Ga4Se3S (space group P3m1) by PET-OMat-S+D3(BJ) (machine-learned potential) => volume 23.8 Å³ per atom
Co3Ni3Sb2 (space group P4mm), +0.5% uniaxial strain along [100] by SevenNet-l3i5 (machine-learned potential) => strain energy per atom 0.143 meV/atom, axial stress under uniaxial loading (tensile positive) 0.701 GPa
tetragonal GaScAlN3 (space group I4mm) by PET-OMAD-S (machine-learned potential) => volume 9.7 Å³ per atom
tetragonal TaTiSr2O6 (space group P4/mmm) by PBE+U => DOS within ~0.2 eV of E_F 0.218 states/eV per atom
alpha-CsCl (space group Pm-3m), +1% biaxial strain in the (111) plane, other dimensions held by DFT (PBEsol) => static relative permittivity 9.0; vs measured: unstrained CsCl (Pm-3m): static permittivity = 6.68 (4.2 K)
orthorhombic ordered RuBr1.5I1.5 (space group Amm2), (100)-plane biaxial strain: +0.8% by PBE+D3(BJ) => d_max from Br to its first coordination shell 2.548 Å, strain perpendicular to the (100) plane -0.206 %
ZrMoMn2Ru4 (space group R-3m), +1.5% biaxial strain in the (0001) plane by DFT (PBEsol) => DOS within ~0.2 eV of E_F 0.727 states/eV per atom, DOS spin polarization near E_F 62.07 %, highest spin magnetic moment among all atomic sites 3.301 Bohr magnetons, strain energy per atom 7.664 meV/atom, avg. in-plane stress (+ = tension) 5.949 GPa
monoclinic SnGeSSe (space group P21/m), (001)-plane biaxial strain: -0.5% by rev-vdW-DF2 => unit-cell parameter a 4.273 Å, cell parameter along the b axis 3.962 Å, c-axis lattice parameter 11.30 Å, density ρ 5.249 g/cm³, average nearest-neighbour interatomic distance 2.559 Å, shortest Ge–neighbor distance in the first coordination shell 2.453 Å
Mo3ReS5Se3 (space group P3m1), +3% uniaxial strain along [1-100] by PBE+D3(BJ) => total magnetic moment per atom 0.04 μB per atom
monoclinic SnNbSe2Te2 (space group P2/m), (001)-plane biaxial strain: -1.5% by r2SCAN meta-GGA => DOS within ~0.2 eV of E_F 0.393 states/eV per atom
zinc-blende GaSb (space group F-43m) by DFT (PBE) => volume 30.0 Å³ per atom
tetragonal NbSrO3 (space group P4/mbm) by PET-OMat-S (machine-learned potential) => volume 13.6 Å³ per atom; vs measured: NbSrO3 (Pnma): volume = 13.07 Å³/atom (diffraction)
SnMoS4 (space group P-6m2) by DFT-LDA => volume 18.8 Å³ per atom
BiSbTe3, sheet by DFT (PBEsol) => electron affinity (EA) 4.36 eV
orthorhombic NbTaAsP (space group Imm2), (010)-plane biaxial strain: -1.5% by DFT (PBEsol) => unit-cell parameter a 3.310 Å, cell parameter along the b axis 3.438 Å, c-axis lattice parameter 11.29 Å, density ρ 9.816 g/cm³, average nearest-neighbour interatomic distance 2.526 Å, shortest P–neighbor distance in the first coordination shell 2.492 Å
hexagonal Co6ZrSi6 (space group P6/mmm) by MACE-MPA-0 (machine-learned potential) (remark: without LO-TO splitting) => maximum zone-center phonon frequency (no LO-TO splitting) 418 cm^-1
trigonal Sn3GeS2Se6 (space group P-3m1), +1.6% biaxial strain in (0001), no Poisson relaxation by DFT-LDA => computed energy gap 0.00 eV
rhombohedral AlCuC2O6 (space group R-3), (0001)-plane biaxial strain: +0.75% by MACE-MPA-0 (machine-learned potential) => frequency of the lowest Γ-point optical mode (negative values denote imaginary frequencies) 82.46 cm^-1
tetragonal BaTiO3 (space group P4mm), -0.75% biaxial strain in the (001) plane by GW (G0W0 from PBEsol) => computed lowest direct band-gap energy E_dir 3.873 eV; vs measured: unstrained BaTiO3 (tetragonal, P4mm): smallest direct gap = 3.13 eV (single crystal, 298 K, from k^2 extrapolation, optical absorption edge)
RbGaCuAs2 (space group P-4m2) by PBEsol+SOC (remark: doubtful) => DOS within ~0.2 eV of E_F 0.201 states/eV per atom
trigonal Nb2MnBa3O9 (space group P-3m1) by PBE+U => highest spin magnetic moment among all atomic sites 4.590 Bohr magnetons; vs measured: ordered moment = 4.91 μB (for Mn, 1.5 K, neutron powder diffraction)
ErPt5 (space group P6/mmm), -2.4% uniaxial strain along [11-20], other dimensions held by DFT (PBEsol) => average nearest-neighbour interatomic distance 2.684 Å, shortest Er–neighbor distance in the first coordination shell 2.994 Å, d_max from Er to its first coordination shell 3.424 Å
hexagonal Fe6LiP4 (space group P-6m2) by r2SCAN meta-GGA (remark: doubtful) => volume 11.7 Å³ per atom
TiSiC2 (space group P3m1), +1.2% biaxial strain in the (0001) plane by DFT (PBE) => volume 11.9 Å³ per atom